At the DFT-PBEsol level, the (11-20) surface of CoCu (P-6m2) (4.9 Å film) shows a density of states within about 0.2 eV of the Fermi energy of 1.152 states/eV per atom, a spin polarisation in the vicinity of the Fermi level of -65.03 % and a maximum site-projected spin moment of 1.892 Bohr magnetons. At the DFT-PBEsol level, the (110) facet of tetragonal Ga₂PtFe (P4/mmm) (d_slab = 6.3 Å) (remark: doubtful) shows a density of states within about 0.2 eV of the Fermi energy of 1.029 states/eV per atom. At the PBE+D3(BJ) level, monoclinic NiPS₃ (C2/m) (remark: not the ground state) shows a density of states within about 0.2 eV of the Fermi energy of 0.272 states/eV per atom, a spin polarisation in the vicinity of the Fermi level of -1.57 % and a maximum site-projected spin moment of 1.221 Bohr magnetons. When NiPS3 (C2/m) is measured, the ordered moment is 1.05 μB (monoclinic layered honeycomb, for Ni, quoted from earlier experiment). According to DFT-PBE, AgCuAl2 (R3m) has a density of states within about 0.2 eV of the Fermi energy of 0.296 states/eV per atom and a Fermi velocity averaged over the Fermi surface of 8.106 10⁵ m/s. According to DFT (LDA), the (100) facet of tetragonal Fe₂BaPAs (I4mm) (d_slab = 3.8 Å) has a density of states within about 0.2 eV of the Fermi energy of 0.949 states/eV per atom, a spin polarisation in the vicinity of the Fermi level of -62.88 % and a maximum site-projected spin moment of 1.916 Bohr magnetons. At the DFT-PBEsol level, the (11-20) facet of hexagonal CoMn (P-6m2) (d_slab = 6.1 Å) (remark: doubtful) shows a density of states within about 0.2 eV of the Fermi energy of 1.435 states/eV per atom, a spin polarisation in the vicinity of the Fermi level of -7.75 % and a maximum site-projected spin moment of 3.230 Bohr magnetons. According to DFT-PBE, the (11-20) facet of trigonal TaSi₃C₄ (P3m1) (d_slab = 7.8 Å) has a density of states within about 0.2 eV of the Fermi energy of 0.166 states/eV per atom. At the DFT-PBEsol level, the (100) facet of monoclinic Cr₂Ti₃N₅ (C2/m) (d_slab = 4.3 Å) shows a density of states within about 0.2 eV of the Fermi energy of 0.688 states/eV per atom, a spin polarisation in the vicinity of the Fermi level of -3.38 % and a maximum site-projected spin moment of 0.811 Bohr magnetons. According to DFT (LDA), L10 FePt has a density of states within about 0.2 eV of the Fermi energy of 0.736 states/eV per atom, a Fermi velocity averaged over the Fermi surface of 4.573 10⁵ m/s, a spin polarisation in the vicinity of the Fermi level of -23.73 % and a maximum site-projected spin moment of 2.738 Bohr magnetons. Experimentally, it has an ordered moment of 2.8 μB (for Fe, by neutron diffraction, on a bulk sample). According to DFT-PBEsol, the (100) facet of monoclinic CoIrGeSi (P2₁) (d_slab = 4.6 Å) has a density of states within about 0.2 eV of the Fermi energy of 0.628 states/eV per atom. According to DFT-PBEsol, the (111) surface of PdAl2 (Fm-3m) (10.3 Å film) (remark: doubtful) has a density of states within about 0.2 eV of the Fermi energy of 0.476 states/eV per atom. According to DFT-r2SCAN, monoclinic CoMo₂S₄ (C2/m) has a density of states within about 0.2 eV of the Fermi energy of 0.394 states/eV per atom. At the DFT-PBE level, the (110) facet of blue gold (In₂Au) (d_slab = 11.5 Å) (remark: doubtful) shows a density of states within about 0.2 eV of the Fermi energy of 0.377 states/eV per atom. According to DFT (LDA), the (001) facet of monoclinic IrTiSi₂ (P2₁/m) (d_slab = 12.0 Å) has a density of states within about 0.2 eV of the Fermi energy of 0.558 states/eV per atom. At the DFT-PBE level, the (100) facet of orthorhombic Nb₂CN (Imm2) (d_slab = 7.5 Å) shows a density of states within about 0.2 eV of the Fermi energy of 0.721 states/eV per atom. According to DFT-PBEsol, a (111) film of ZnLi (~14 Å thick, outermost Li replaced by Cu) (remark: doubtful) has a density of states within about 0.2 eV of the Fermi energy of 0.330 states/eV per atom. At the PW91 level, cubic GaLa₃ (Pm-3m) shows a density of states within about 0.2 eV of the Fermi energy of 1.366 states/eV per atom and a Fermi velocity averaged over the Fermi surface of 3.051 10⁵ m/s. At the DFT-PBEsol level, the (10-10) surface of In2AlP3 (P-3m1) (9.8 Å film) shows a density of states within about 0.2 eV of the Fermi energy of 0.278 states/eV per atom. At the RPBE level, the (001) surface of rock-salt YBi (Fm-3m) (19.0 Å film) shows a density of states within about 0.2 eV of the Fermi energy of 0.122 states/eV per atom. At the DFT (LDA) level, a (111) film of Rh (~11 Å thick, outermost Rh replaced by Pt) shows a density of states within about 0.2 eV of the Fermi energy of 1.245 states/eV per atom. According to DFT (LDA), the (111) facet of cubic WTl₂Cl₆ (Fm-3m) (d_slab = 17.4 Å) has a density of states within about 0.2 eV of the Fermi energy of 1.202 states/eV per atom. At the DFT-PBE level, the (100) facet of TiSi2-type TiGe₂ (d_slab = 7.5 Å) shows a density of states within about 0.2 eV of the Fermi energy of 0.834 states/eV per atom. At the DFT-PBE level, the (001) surface of AuBe (P213) (7.0 Å film) shows a density of states within about 0.2 eV of the Fermi energy of 0.311 states/eV per atom. According to DFT-PBE, the (100) surface of MgZr2TiBi2 (Immm) (6.3 Å film) (remark: doubtful: the cell's symmetry or starting geometry may have kept it from a lower structure) has a density of states within about 0.2 eV of the Fermi energy of 1.010 states/eV per atom. According to DFT-PBE, the (11-20) surface of RuIr (P-6m2) (5.5 Å film) has a density of states within about 0.2 eV of the Fermi energy of 1.691 states/eV per atom. At the DFT-PBEsol level, the (11-20) surface of hcp Re (P63/mmc) (9.6 Å film) shows a density of states within about 0.2 eV of the Fermi energy of 0.748 states/eV per atom. According to DFT-PBEsol, a (10-10) film of MgO (about 12 Å thick, with Ni for the outermost Mg) has a density of states within about 0.2 eV of the Fermi energy of 0.307 states/eV per atom. At the DFT-PBE level, the (010) facet of orthorhombic PtHfGe₂ (Pmn2₁) (d_slab = 11.7 Å) shows a density of states within about 0.2 eV of the Fermi energy of 0.558 states/eV per atom. According to DFT-PBEsol, the (10-10) facet of hexagonal ZrN (P6₃/mmc) (d_slab = 5.5 Å) has a density of states within about 0.2 eV of the Fermi energy of 0.306 states/eV per atom. At the DFT-r2SCAN level, a sheet of 1T-NbS₂ (3-layer stack) shows a density of states within about 0.2 eV of the Fermi energy of 0.554 states/eV per atom. At the optB88-vdW level, the (010) facet of orthorhombic VTiSi₄ (Amm2) (d_slab = 5.2 Å) shows a density of states within about 0.2 eV of the Fermi energy of 0.747 states/eV per atom. According to RPBE, the (110) facet of bcc Fe (Im-3m) (d_slab = 7.9 Å) has a density of states within about 0.2 eV of the Fermi energy of 1.173 states/eV per atom, a spin polarisation in the vicinity of the Fermi level of 10.95 % and a maximum site-projected spin moment of 2.525 Bohr magnetons.